rhombohedral Al2BInP4 (space group #160), neutral P antisite on the Al site (PAl) (site 1 of 2), supercell size: 32 atoms by r2SCAN meta-GGA -> mean outward NN displacement Δr around the defect -0.004 Å, maximum host-atom displacement 0.083 Å
hexagonal Sc-Au-In compound ScAuIn (space group #189), neutral Sc vacancy (VSc), supercell size: 27 atoms by r2SCAN meta-GGA -> mean outward NN displacement Δr around the defect -0.016 Å, maximum host-atom displacement 0.297 Å
Heusler Cu2GdIn by PET-OMat-S (machine-learned potential) -> formation energy per atom -0.32 eV atom⁻¹
SrGe2P2 (space group R-3m), sheet, 2 layers by DFT-LDA -> E_vac − E_VBM 4.24 eV
Mg2Cd2SeTe3 (space group R3m), neutral Te vacancy (site 3 of 3), 32-atom cell, from the pure elements by HSE06 hybrid DFT -> formation energy 3.01 eV
Pd5Ni2 (space group I4/mmm), Li substituting for Ni, 1 in 10 by r2SCAN meta-GGA (remark: doubtful: it includes the strain energy of another functional's geometry) -> energy of substitution -0.36 eV
tetragonal As2Ba2Ca2O (space group #139), S dopant on an As site (SAs), 1 out of 10 by TASK -> calculated largest Eg near the Fermi energy 1.552 eV, calculated HOMO-LUMO energy gap ΔEHL 0.000 eV
Ruddlesden-Popper Ba2O4Zr (space group #139), P dopant on an O site (PO) (next to 2 Zr), 1 out of 20 by r²SCAN+rVV10 (remark: doubtful: the cells may be in different spin or electronic states, so their differences needn't come from the stated change) -> calculated largest Eg near the Fermi energy 1.756 eV, calculated HOMO-LUMO energy gap ΔEHL 0.687 eV
tetragonal Ca-Mg-Pt-Al compound Ca2MgPt4Al3 (space group #115), Pb dopant on a Mg site (PbMg), 1 out of 4 by r²SCAN+SOC -> energy of substitution 1.44 eV
orthorhombic Cl2H2MnO (space group #62) by PBEsol+DMFT -> maximum long-time d-shell magnetic moment in the paramagnetic phase 4.872 μ_B, max. d-shell μ_inst 4.885 μ_B
orthorhombic copper bismuth sulfide CuBiS2 (space group #43), (100) facet, 7.6-Å-thick slab by r2SCAN meta-GGA -> γ_surf 0.18 J/m2
Mn6FeCo (space group P4/mmm), Cr substituting for Fe, 1 in 4 by DFT (PBEsol) (remark: doubtful) -> lattice parameter a 4.948 Å, c 3.438 Å, mean distance between the dopant and its 12 nearest neighbours 2.487 Å, volume change per atom 0.607 %
cubic zirconium scandium nitride ZrSc3N4 (space group #221), neutral N vacancy (VN) (next to 4 Sc and 2 Zr), supercell size: 32 atoms by DFT (PBEsol) -> near-Fermi-level density of states (DOS, window half-width ≈ 0.4 eV) 0.161 states/eV per atom
D019 Ir3Mo, Rh dopant on a Mo site (RhMo), 1 out of 6 by PET-OMAD-S (machine-learned potential) -> energy of substitution 1.62 eV
tetragonal Y-Pt-Ga compound Y2PtGa8 (space group #123), neutral C at an interstitial site (C(i)), supercell size: 44 atoms by r²SCAN+SOC -> near-Fermi-level density of states (DOS, window half-width ≈ 0.4 eV) 0.306 states/eV per atom
CaGe2O5 (space group P-1), As substituting for O (site 1 of 5), 1 in 20 by MACE-MPA-0 (machine-learned potential) (remark: doubtful) -> energy of substitution 6.21 eV
AlN (space group P42/mnm) by r2SCAN meta-GGA -> volume 10.8 Å³ per atom; vs experimental value: AlN (P63mc): volume 10.43 Å³/atom (diffraction)
Zr5Cu3 (space group P4/mmm), neutral Zr vacancy (site 1 of 3), 32-atom cell by HSE06 hybrid DFT -> near-Fermi-level density of states (DOS, window half-width ≈ 0.4 eV) 0.637 states/eV per atom
Mg2Sc2Au3Zn (space group P-4m2) by DFT (PBEsol) -> near-Fermi-level density of states (DOS, window half-width ≈ 0.4 eV) 0.489 states/eV per atom
monoclinic hafnium tantalum gallium silicide Hf2Ta2GaSi (space group #5) by PET-OMat-S (machine-learned potential) -> VRH shear modulus G 89.43 GPa, Young's modulus (Voigt–Reuss–Hill average) 225.7 GPa, formation energy referenced to the Ima2 phases of HfTaGa and HfTaSi 0.863 meV atom⁻¹, Hill-averaged Poisson ratio 0.262, aggregate compressional wave velocity VP 4.676 km s⁻¹, isotropic aggregate VS 2.655 km s⁻¹
monoclinic Sc-Cu-Al compound Sc3Cu2Al7 (space group #12), Sn dopant on an Al site (SnAl) (6-fold site), 1 out of 21 by OFR2 -> near-Fermi-level density of states (DOS, window half-width ≈ 0.4 eV) 0.390 states/eV per atom
monoclinic Ta-Pt-Pd compound Ta2PtPd4 (space group #12) by PET-OMAD-S (machine-learned potential) -> volume 15.2 Å³ per atom
tetragonal zirconium nickel silicide ZrNi2Si2 (space group #139), Zn dopant on a Si site (ZnSi), 1 out of 10 by r2SCAN meta-GGA -> near-Fermi-level density of states (DOS, window half-width ≈ 0.4 eV) 0.616 states/eV per atom
tetragonal Sc-Ti-Zn compound Sc2TiZn3 (space group #123) by DFT-LDA -> calculated bandgap energy 0.00 eV
titanium tungsten silicide Ti2WSi2, thin (101)-oriented layer, roughly 11 angstroms thick, using the ordered phase's crystallographic axes, outermost titanium atoms replaced by zirconium by r2SCAN meta-GGA -> near-Fermi-level density of states (DOS, window half-width ≈ 0.2 eV) 0.449 states/eV per atom
monoclinic strontium lanthanum oxide SrLaO4 (space group #8), (010) facet, 6.1-Å-thick slab by PET-MAD-S 1.6 (machine-learned potential) -> γ_surf 0.86 J/m2
rhombohedral zirconium mercury sulfide ZrHgS2 (space group #166) by GW (G₀W₀@r²SCAN) -> calculated bandgap energy 1.26 eV
orthorhombic lithium rhodium hydride Li3RhH4 (space group #63), neutral H vacancy (VH) (site 2 of 2), supercell size: 48 atoms by PBEsol+DMFT -> maximum long-time d-shell magnetic moment in the paramagnetic phase 0.227 μ_B, max. d-shell μ_inst 0.973 μ_B
LiCd2GaS4 (space group I-42m), neutral Li vacancy, 32-atom cell, from the pure elements by r2SCAN meta-GGA -> formation energy 4.04 eV
monoclinic GeNb4Se8 (space group #12) by r²SCAN+SOC (remark: doubtful: it includes the strain energy of another functional's geometry) -> formation energy per atom -0.88 eV atom⁻¹
orthorhombic GeNi6Si3Ti (space group #38) by r2SCAN meta-GGA -> volume 12.0 Å³ per atom
monoclinic vanadium molybdenum sulfide V2MoS6 (space group #12) by r²SCAN+D3(BJ) -> formation energy per atom -0.99 eV atom⁻¹